Compound & Space group & Case & experiment & Functional & Remark & Result \\
\hline
HfPo & P63/mmc & (10-10) surface, 12.8 Å film & - & TASK & - & ionization potential (IP) 3.20 eV \\
Ba2CuN2 & I4/mmm & (100) surface, 8.0 Å film & - & r2SCAN meta-GGA & - & specific surface energy 0.78 J/m^2 \\
Al5As5InSb & Cm & neutral In self-interstitial, 36-atom cell, from the pure elements & - & r2SCAN+rVV10 & - & formation energy E_f 3.23 eV \\
Au9Sn & C2/m & (100) surface, 9.3 Å film & - & HSE06 hybrid DFT & doubtful & work function Φ 4.88 eV \\
AuSbSn & F-43m & neutral Sn-on-Au antisite defect, 24-atom cell & - & DFT-LDA & - & DOS near E_F (about ±0.4 eV) 0.370 states/eV per atom \\
Ge2As2Te5 & P-3m1 & Sn substituting for Ge, 1 in 8 & - & rVV10 & - & energy of substitution -0.31 eV \\
BaCdOS & P63mc & - & - & DFT (PBEsol) & - & theoretical VBM–CBM gap 1.89 eV \\
BaCu6As2 & P4/mmm & - & - & optB88-vdW & - & DOS near E_F (about ±0.4 eV) 0.294 states/eV per atom \\
FLaO3Se & P-1 & - & - & SevenNet-0 (machine-learned potential) & - & softest optical mode frequency at q = 0 (negative if unstable) 41.37 cm-1 \\
alpha-lithium magnesium nitride(110) surface & F-43m & 3.5 Å film & - & r2SCAN+rVV10 & - & electron affinity (EA) 2.07 eV \\
CaCu2P2Sr(11-20) surface & P-3m1 & 6.0 Å film & - & N12 & - & ionization potential (IP) 3.59 eV \\
Ba2LaO6Ru & R-3 & - & Ba2LaO6Ru (P-1): ordered moment = 1.96 μB (powder, for Ru, neutron diffraction) & HSE06 hybrid DFT & not the ground state & theoretical width of the largest electronic gap close to E_F 2.261 eV; theoretical energy gap between occupied and unoccupied states 2.261 eV; maximum site-projected spin moment 1.906 Bohr magnetons \\
CaZn5Zr4(110) surface & P4/mmm & 7.1 Å film & - & r2SCAN meta-GGA & - & average nearest-neighbor distance ⟨d_NN⟩ 2.839 Å; separation of the film's two opposite outermost atomic planes 5.593 Å; minimum interatomic distance 2.737 Å \\
ordered Mg0.25Hg0.75Te & R3m & - & - & PET-OMAD-S (machine-learned potential) & - & cell volume per atom 34.3 Å^3/atom \\
Cu6NiPt(010) surface & C2/m & 5.5 Å film & - & HSE06 hybrid DFT & doubtful: the k-mesh, or the interpolation on it, may be too coarse & work function Φ 4.62 eV \\
zinc metasilicate & Pnma & In-for-Si substitution, 25% In & - & r2SCAN+D3(BJ) & - & net spin magnetization integrated over the cell 0.953 Bohr magnetons; maximum site-projected spin moment 0.225 Bohr magnetons \\
AlAsGaN & P2221 & - & - & DFT-LDA & - & DOS near E_F (about ±0.2 eV) 0.172 states/eV per atom \\
Hf2NbS3Te3 & P3m1 & - & - & DFT-LDA & - & DOS near E_F (about ±0.4 eV) 0.445 states/eV per atom \\
Ge2O8TiZr & P2 & Al-for-Ge substitution (site 1 of 2), 1 in 4 & - & TM & - & net spin magnetization integrated over the cell 0.998 Bohr magnetons; maximum site-projected spin moment 0.100 Bohr magnetons \\
iron monophosphide & C2/m & - & - & HSE06 hybrid DFT & - & theoretical VBM–CBM gap 0.00 eV \\
BaSTe & P21/m & - & - & r2SCAN+D3(BJ) & - & a-axis length 4.482 Å; unit-cell edge length b 4.445 Å; density ρ 4.953 g/cm3; average nearest-neighbor distance ⟨d_NN⟩ 2.729 Å; nearest-neighbor distance averaged over Te atoms 2.500 Å \\
NbS2Te2W & - & Cl-for-S substitution (next to 2 Nb and 1 W) in a sheet, 1 in 12 & - & r2SCAN meta-GGA & doubtful: the cells may differ in a second way, such as a distortion that only some of them made, so their differences needn't come from the stated change & work function Φ 4.99 eV \\
Fe3Ga2 & R-3m & Hg-for-Ga substitution, 1 in 14 & - & DFT (PBEsol) & - & DOS near E_F (about ±0.4 eV) 0.707 states/eV per atom; spin polarisation near the Fermi level -28.56 %; net spin magnetization integrated over the cell 43.63 Bohr magnetons; maximum site-projected spin moment 2.316 Bohr magnetons \\
HfTl2Ga & Fmmm & - & - & r2SCAN meta-GGA & - & cell volume per atom 21.6 Å^3/atom \\